Lu3SeSF5 (space group R3m)
functional: G0W0 with the Wannier-Mott model (from r²SCAN)
remark: with the Wannier-Mott model standing in for that equation
calculated optical bandgap at the G0W0/BSE level: 4.15 eV

Ba2NH (space group R-3m)
functional: G0W0 with the Bethe-Salpeter equation (from r²SCAN)
remark: estimated for the indirect exciton, with the direct one at 1.91 eV
calculated optical bandgap at the G0W0/BSE level: 1.62 eV

chalcopyrite AgGaS2 (space group I-42d)
functional: G0W0 with the Wannier-Mott model (from r²SCAN)
remark: with the Wannier-Mott model standing in for that equation
calculated optical bandgap at the G0W0/BSE level: 2.34 eV
measured: band gap 2.7 eV

Cs3Er2Sb3 (space group Cmcm)
functional: G0W0 with the Bethe-Salpeter equation (from r²SCAN)
remark: 4f levels left out
calculated optical bandgap at the G0W0/BSE level: 1.30 eV
lowest direct excitonic transition energy from G₀W₀ and the Bethe–Salpeter equation: 1.35 eV
calculated electron–hole binding energy counted in the optical gap E_opt: 0.21 eV

SrBe2(PO4)2 (space group P-3)
functional: G0W0 with the Bethe-Salpeter equation (from r²SCAN)
remark: estimated for the indirect exciton, with the direct one at 8.58 eV
calculated optical bandgap at the G0W0/BSE level: 8.25 eV

rutile stannic oxide (space group P4_2/mnm)
functional: G0W0 with the Wannier-Mott model (from r²SCAN)
remark: with the binding by the Wannier-Mott model
calculated optical bandgap at the G0W0/BSE level: 3.26 eV
measured: band gap 3.47 eV (298 K)

SnTa2O6 (space group C2/c)
functional: G0W0 with the Bethe-Salpeter equation (from r²SCAN)
calculated optical bandgap at the G0W0/BSE level: 3.41 eV
lowest direct excitonic transition energy from G₀W₀ and the Bethe–Salpeter equation: 3.44 eV
calculated electron–hole binding energy counted in the optical gap E_opt: 0.30 eV

Cs2NaInH6 (space group P-3m1)
functional: G0W0 with the Bethe-Salpeter equation (from r²SCAN)
remark: estimated for the indirect exciton, with the direct one at 3.41 eV
calculated optical bandgap at the G0W0/BSE level: 3.15 eV

vacancy-ordered double perovskite rubidium hexabromostannate(IV) (space group Fm-3m)
functional: G0W0 with the Bethe-Salpeter equation (from r²SCAN)
calculated optical bandgap at the G0W0/BSE level: 2.95 eV
lowest direct excitonic transition energy from G₀W₀ and the Bethe–Salpeter equation: 2.95 eV
calculated electron–hole binding energy counted in the optical gap E_opt: 0.56 eV

NaSi2BO6 (space group C2)
functional: G0W0 with the Bethe-Salpeter equation (from r²SCAN)
calculated optical bandgap at the G0W0/BSE level: 7.81 eV
lowest direct excitonic transition energy from G₀W₀ and the Bethe–Salpeter equation: 7.81 eV
calculated electron–hole binding energy counted in the optical gap E_opt: 0.87 eV

KScS2 (space group R-3m)
functional: G0W0 with the Bethe-Salpeter equation (from r²SCAN)
remark: estimated for the indirect exciton, with the direct one at 3.88 eV
calculated optical bandgap at the G0W0/BSE level: 3.01 eV

lithium gallium sulfide (space group I-42d)
functional: G0W0 with the Bethe-Salpeter equation (from r²SCAN)
calculated optical bandgap at the G0W0/BSE level: 4.73 eV
lowest direct excitonic transition energy from G₀W₀ and the Bethe–Salpeter equation: 4.73 eV
calculated electron–hole binding energy counted in the optical gap E_opt: 0.24 eV
measured: LiGaS2 (orthorhombic Pna21): band gap 4.15 eV (single crystal, optical absorption)

barium borate (space group P-1)
functional: G0W0 with the Bethe-Salpeter equation (from r²SCAN)
remark: estimated for the indirect exciton, with the direct one at 6.90 eV
calculated optical bandgap at the G0W0/BSE level: 6.74 eV
measured: BaB2O4 (R3c): band gap 6.2 eV (direct)

KLaTi2O6 (space group P4/mmm)
functional: G0W0 with the Bethe-Salpeter equation (from r²SCAN)
remark: estimated for the indirect exciton, with the direct one at 3.56 eV
calculated optical bandgap at the G0W0/BSE level: 3.28 eV

boron orthophosphate (space group C222_1)
functional: G0W0 with the Bethe-Salpeter equation (from r²SCAN)
calculated optical bandgap at the G0W0/BSE level: 9.69 eV
lowest direct excitonic transition energy from G₀W₀ and the Bethe–Salpeter equation: 9.69 eV
calculated electron–hole binding energy counted in the optical gap E_opt: 1.05 eV

LuHBr2 (space group P6_3/mmc)
functional: G0W0 with the Bethe-Salpeter equation (from r²SCAN)
calculated optical bandgap at the G0W0/BSE level: 5.17 eV
lowest direct excitonic transition energy from G₀W₀ and the Bethe–Salpeter equation: 5.22 eV
calculated electron–hole binding energy counted in the optical gap E_opt: 0.42 eV